According to r2SCAN+rVV10, an As dopant on a C site (AsC) (site 1 of 2) in Si2CGe (P3m1, trigonal) (sublattice concentration 1/8) has a density of states within about 0.4 eV of the Fermi energy of 0.116 states/eV per atom.

At the PBE+D3(BJ) level, Cs2Pb2Br3Cl3 (Fmmm) shows a hole effective mass m_h* harmonically averaged over directions of 0.183 m0 and an ω_max(Γ) of the simulation cell of 240.7 cm-1.

At the GGA-PBE level, SnSiO4 (P21) (remark: doubtful) shows a ΔH_f of -2.00 eV/atom.

According to HSE06@PBE, Mg2ZnSTe2 (P3m1, trigonal) has a calculated lowest direct bandgap of 1.291 eV.

At the PET-OMat-S (machine-learned potential) level, TiMoNH (R3m, rhombohedral) shows a ΔH_f of -0.74 eV/atom.

According to GGA-PBEsol, Hf2CoAuSn2 (R3m, rhombohedral) has a lattice parameter a of 4.389 Å, a c of 21.49 Å, a crystallographic density D_x of 11.81 g/cm3, a mean NN distance of 2.593 Å and a separation of the closest pair of atoms of 2.474 Å.

At the r2SCAN+D3(BJ) level, GaS (R3m) (remark: doubtful: it includes the strain energy of another functional's geometry) shows a ΔH_f of -0.84 eV/atom. In the lab, GaS (P63/mmc) shows a formation enthalpy of -209.3 kJ/mol (298 K).

At the GGA-PBE level, Sc3Al2N5 (Immm, orthorhombic) shows a lowest Γ-point phonon frequency excluding acoustic modes (imaginary reported as negative) of 89.24 cm-1.

At the GGA-PBEsol level, the (001) palladium surface (Fm-3m, cubic) (t_film = 5.8 Å) shows an electron work function of 5.25 eV. Experimentally, Pd (fcc, Fm-3m) has a work function of 5.12 eV.

At the MACE-MPA-0 (machine-learned potential) level, Hf substituting for Zr in rock-salt ZrN (Fm-3m) (1 in 16) shows a substitution energy E_sub of -0.19 eV.

At the r2SCAN meta-GGA level, a 2D form of tetradymite-type Bi2Te2Se (1-layer) (remark: doubtful: it includes the strain energy of another functional's geometry) shows a ΔH_f of -0.33 eV/atom.

At the PBE+D3(BJ) level, a 2D form of BiInTe3 (C2/m, monoclinic) (N = 2 layers) (remark: doubtful: the cells may differ in a second way, such as a distortion that only some of them made, so their differences needn't come from the stated change) shows an energy of cleavage of 0.44 J m-2.

At the HSE06@PBE level, the (010) BaSnS2 surface (P2_1/c, monoclinic) (t_film = 6.2 Å) shows an ionisation energy of 4.38 eV.

According to GGA-PBE, the (10-10) surface of NiAs-type CrSb (P63/mmc) (7.0 Å film) (remark: doubtful: a reported test of magnetic order or of stability may not show what is said of it) has a net magnetization of 1.51 μB/atom.

At the GGA-PBEsol level, the (11-20) Cd5SSe2Te2 surface (R3m, rhombohedral) (t_film = 6.7 Å) shows an ionisation energy of 5.58 eV.

According to r2SCAN+rVV10, a 2D form of silicon carbide (P-6m2, hexagonal) (N = 3 layers) has a mean NN distance of 1.777 Å, a vertical distance between the top and bottom atoms of 6.916 Å and an average interlayer distance d of 3.452 Å.

At the HSE06@PBE level, a 2D form of Ge4NF4Cl (Cm, monoclinic) (N = 2 layers) shows a calculated lowest direct bandgap of 2.983 eV.

At the GGA-PBEsol level, LiScTe4 (P2_1/c, monoclinic) shows a separation of the closest pair of atoms of 2.774 Å.

According to MACE-MPA-0+D3(BJ) (machine-learned potential), the (100) ScGaO3 surface (C2/m, monoclinic) (t_film = 12.7 Å) has a surface energy per unit area of 0.83 J m-2.

At the GGA-PBEsol level, the (11-20) aluminum diboride surface (P6/mmm, hexagonal) (t_film = 6.0 Å) shows a mean NN distance of 1.904 Å, a distance between the top and bottom atomic planes of the slab of 4.891 Å and a separation of the closest pair of atoms of 1.660 Å.

According to PET-OMAD-S (machine-learned potential), AuIn2AgSn (Amm2, orthorhombic) has a mean atomic volume of 21.6 A^3/atom.

At the GGA-PBEsol level, Nb2O5 (Pmmn) shows a lattice parameter a of 3.821 Å, a b-axis lattice constant of 12.89 Å, a c of 3.952 Å, a crystallographic density D_x of 4.534 g/cm3, a mean NN distance of 1.861 Å and a separation of the closest pair of atoms of 1.788 Å. Experimentally, Nb2O5 (phase not stated) has a density of 4.47 g/cm³.

At the r2SCAN+rVV10 level, Ag substituting for Au in η-AuSn4 (Ccce) (16.7% Ag) shows a density of states within about 0.4 eV of the Fermi energy of 0.368 states/eV per atom.

According to DFT-LDA, the (110) rock-salt scandium mononitride surface (t_film = 9.5 Å) has a calculated E_g of 0.27 eV. In experiments on bulk ScN (rock salt, Fm-3m), the band gap is 1.2 eV (ARPES).

At the PBE+D3(BJ) level, a sheet of HfSTe (P3m1) (5 layers) (remark: doubtful) shows an electron work function of 4.80 eV.

At the r2SCAN meta-GGA level, the neutral In vacancy (VIn) (next to 4 As) in InAlAsSb (P3m1, trigonal) (supercell of 36 atoms) (remark: doubtful: the moment doesn't fit the electron count, so bands are partly filled on this k-mesh) shows a calculated energy gap between occupied and unoccupied states of 0.000 eV.

According to r2SCAN meta-GGA, the (010) TaPtAl2 surface (Pmc2_1, orthorhombic) (t_film = 5.7 Å) (remark: doubtful: it includes the strain energy of another functional's geometry) has a surface energy per unit area of 2.34 J m-2.

At the r2SCAN+D3(BJ) level, a sheet of Hf2ZrS4Se2 (C2/m) (1 layer) shows a hole effective mass m_h* harmonically averaged over directions of 0.241 m0.

At the PBE+D3(BJ) level, the (11-20) lanthanum lutetium oxide surface (P3m1, trigonal) (t_film = 7.5 Å) shows an ionisation energy of 4.18 eV.

At the GGA-PBE level, MgCd2Zn3S3Se3 (P31m, trigonal) shows a hole effective mass m_h* harmonically averaged over directions of 0.366 m0, a G_H of 20.84 GPa, an E_VRH of 55.25 GPa, an ω_max(Γ) of the simulation cell of 335.9 cm-1 and an energy of mixing ΔE_mix (reference states: MgZnSSe and CdZnSSe, both in space group P3m1) of -1.065 meV/atom.

According to GGA-PBEsol, a Cd dopant on an Al site (Cd(Al)) (next to 6 Al and 6 V) in TiV3Al2C2 (P3m1, trigonal) (sublattice concentration 1/8) has a density of states within about 0.4 eV of the Fermi energy of 0.502 states/eV per atom.

At the GGA-PBEsol level, the (010) surface of Cd3ZnSSe3 (Cm) (6.2 Å film) shows an E_vac − E_CBM of 3.99 eV.